USc<sub>2</sub>Zr<sub>2</sub>Pt<sub>5</sub> (space group #63)
functional: DFT (r2SCAN)
heat of formation: -1.15 eV/atom

Ti<sub>2</sub>GaN (space group #194)
functional: DFT (r2SCAN)
heat of formation: -1.33 eV/atom

La<sub>2</sub>PtSn<sub>6</sub> (space group #65)
functional: DFT (r2SCAN)
heat of formation: -0.65 eV/atom

BaZnSi (space group I41md)
functional: DFT (r2SCAN)
heat of formation: -0.38 eV/atom

Mn<sub>5</sub>FeP<sub>3</sub> (space group #40)
functional: DFT-PBE
heat of formation: -0.47 eV/atom

Y<sub>8</sub>As<sub>3</sub>I<sub>8</sub> (space group #10)
functional: r²SCAN+rVV10
heat of formation: -1.56 eV/atom

TeSe<sub>2</sub> (space group #164)
functional: vdW-DF-cx
heat of formation: -0.03 eV/atom

Li<sub>8</sub>Cu<sub>3</sub>Sb<sub>4</sub> (space group #215)
functional: DFT (r2SCAN)
heat of formation: -0.49 eV/atom

TlInSi<sub>2</sub>Se<sub>6</sub> (space group #1)
functional: r²SCAN+rVV10
heat of formation: -0.58 eV/atom

CaAl2Si2 (space group P-3m1), no spin
functional: DFT (r2SCAN)
heat of formation: -0.36 eV/atom

Ra<sub>9</sub>Pr<sub>4</sub>W<sub>11</sub>O<sub>48</sub> (space group #81)
functional: DFT (r2SCAN)
heat of formation: -2.90 eV/atom

Ra2BiO3I (space group R-3)
functional: r²SCAN+rVV10
heat of formation: -2.16 eV/atom

Cu<sub>2</sub>MnO<sub>4</sub> (space group #74)
functional: DFT (r2SCAN)
heat of formation: -1.27 eV/atom

SrCuScS<sub>3</sub> (space group #63)
functional: DFT (r2SCAN)
heat of formation: -1.86 eV/atom

BaAl<sub>2</sub>O<sub>4</sub> (space group #190)
functional: DFT (r2SCAN)
heat of formation: -3.33 eV/atom
experiment: BaAl2O4 (P63): formation enthalpy = -2324 kJ/mol (298 K, Kubaschewski's thermochemical tables)

BaAu2SnS4 (space group C2221)
functional: DFT-PBE
heat of formation: -0.77 eV/atom